Computed values

| formula | space group | system | method | remark | result | measured |
|---|---|---|---|---|---|---|
| monoclinic HfTaNbWC4 | #8 | ε_[001] = -0.5%, uniaxial | PET-OMat-S (machine-learned potential) | - | V/N 11.3 Å^3/atom | - |
| Cd2Be4Se3Te3 | P3m1 | +2.4% biaxial strain in the (0001) plane, other dimensions held | CAM-B3LYP | - | calculated E_gap 4.01 eV | - |
| cubic TaSb | #198 | - | DFT-PBEsol | - | average DOS within approximately ±0.2 eV of the Fermi level 0.726 states/eV per atom; G_H 72.67 GPa; aggregate Young's modulus Y (VRH) 189.3 GPa; elastic stiffness constant C11 262.8 GPa; elastic stiffness constant C12 108.3 GPa; elastic stiffness constant C44 69.76 GPa | - |
| tetragonal Ge2TeSe | #123 | +1% strain along the [110] axis, no transverse cell relaxation | r²SCAN+rVV10 | - | calculated E_gap 0.00 eV | - |
| SrZnO2 | R-3m | - | rigid-ion Morse (force field) | doubtful: it relaxed to a cell whose proportions differ from the given one's by over 8%; without LO-TO splitting | highest phonon wavenumber at q = 0 (without LO–TO splitting) 792 cm^-1 | - |
| trigonal Nb2GeSTe | #156 | - | optB88-vdW | - | average DOS within approximately ±0.2 eV of the Fermi level 0.535 states/eV per atom | - |
| tetragonal OsSn2 | #140 | ε_[100] = -3%, uniaxial | DFT-PBEsol | - | calculated E_gap 0.00 eV | - |
| orthorhombic CdMnSSe | #25 | collinear AFM, moments changing sign from one (110) plane to the next | DFT-r2SCAN | - | total magnetic moment per atom 0.00 Bohr magnetons per atom | - |
| C18H14N2S4 | P21/c | -0.5% biaxial strain in the (100) plane | HSE06+D3(BJ) | - | calculated minimum direct band gap 3.155 eV; E(ε) − E(0) 0.019 meV/atom; mean in-plane stress (negative in compression) -0.113 GPa | - |
| cubic SrMoS3 | #221 | at 1.5 GPa | r²SCAN+SOC | - | calculated E_gap 0.00 eV | - |
| hexagonal V2GaC | #194 | +1% biaxial strain parallel to (0001) | HSE12 | - | V/N 11.6 Å^3/atom | - |
| trigonal Ga7AlTeSe7 | #156 | - | GW (G0W0 from r²SCAN) | - | calculated E_gap 1.81 eV | - |
| CaCoGe | C2/m | at 6 GPa | AM05 | - | calculated E_gap 0.00 eV | - |
| CuNi2AuIn2 | Cmmm | -1.5% uniaxial strain along [001] | PET-OMAD-S (machine-learned potential) | - | V/N 16.6 Å^3/atom | - |
| monoclinic NaBi2S3F | #11 | - | PET-MAD-S 1.6 (machine-learned potential) | - | bulk modulus B_0 37 GPa | - |
| hexagonal PbS (lead sulfide) | #186 | +1% biaxial strain parallel to (0001) | r²SCAN+rVV10 | - | V/N 29.6 Å^3/atom | unstrained PbS (Fm-3m): volume = 26.15 Å³/atom (diffraction) |
| rhombohedral ScIn3S6 | #155 | R32 ordering, 50% unlike pairs | PET-MAD-S 1.6 (machine-learned potential) | - | G_H 27.23 GPa; aggregate Young's modulus Y (VRH) 73.43 GPa; max. Γ phonon freq. (computed cell) 342.6 cm^-1; E − E(R3 ordering) -0.606 meV/atom; Poisson's ratio (Hill) 0.348; isotropic aggregate V_P 5.170 km s⁻¹ | - |
| monoclinic CaSe2 | #15 | - | MACE-MPA-0 (machine-learned potential) | doubtful | V/N 26.2 Å^3/atom | - |
| hexagonal MoP (molybdenum phosphide) | #187 | -2% biaxial strain parallel to (11-20) | PBEsol+SOC | - | V/N 13.8 Å^3/atom | unstrained MoP (P-6m2): volume = 14.35 Å³/atom (diffraction) |
| tetragonal Zr5Mn4Ru | #123 | - | SevenNet-0 (machine-learned potential) | - | G_H 17.15 GPa; aggregate Young's modulus Y (VRH) 49.75 GPa; elastic stiffness constant C11 219.2 GPa; elastic stiffness constant C12 143.6 GPa; elastic stiffness constant C13 142.7 GPa; elastic stiffness constant C33 219.0 GPa | - |
| tetragonal NiCo4Ga3 | #123 | - | SOGGA11 | doubtful | total magnetic moment per atom 0.29 Bohr magnetons per atom | - |
| monoclinic C5H10F6N2O4S2 | #14 | - | vdW-DF-cx | doubtful: it includes the strain energy of another functional's geometry | enthalpy of formation -0.77 eV/atom | - |
| tetragonal CoAu2Pd | #123 | - | EAM (force field) | - | V/N 14.9 Å^3/atom | - |
| Al6Si5 | R-3c | - | DFT-PBEsol | - | harmonic average of the effective mass of holes over crystal directions 0.341 mₑ | - |
| orthorhombic bismuth selenide | - | +1.5% strain along the [010] axis, no transverse cell relaxation | DFT-PBEsol | doubtful | harmonic average of the effective mass of holes over crystal directions 0.323 mₑ | unstrained Bi2Se3 (R-3m): hole mass = 0.12 m_e |
| Ni2TaAl | P4/mmm | - | DFT-PBEsol | - | enthalpy of formation -0.45 eV/atom | - |
| SrIn | Pm-3m | - | DFT-PBEsol | - | V/N 32.0 Å^3/atom | - |
| tetragonal YRhC | #131 | same cell size and shape as YCoC | PBEsol+DMFT | - | maximum long-time d-shell magnetic moment in the paramagnetic phase 0.067 Bohr magnetons; max. d-shell μ_inst 1.250 Bohr magnetons; mass enhancement factor 1.054 | - |
| tetragonal Sc4TaNbCo6 | #139 | - | DFT-PBEsol | - | V/N 14.5 Å^3/atom | - |
| CrPdAu6 | C2/m | - | DFT-PBEsol | - | V/N 16.3 Å^3/atom | - |
| monoclinic Al2NiAg3 | #12 | - | DFT-HSE06 | doubtful: it relaxed to a cell whose proportions differ from the given one's by over 8% | calculated E_gap 0.00 eV | - |
| trigonal Co6NiTa2V2 | #156 | -1.5% biaxial strain parallel to (0001) | MACE-MPA-0 (machine-learned potential) | - | V/N 12.4 Å^3/atom | - |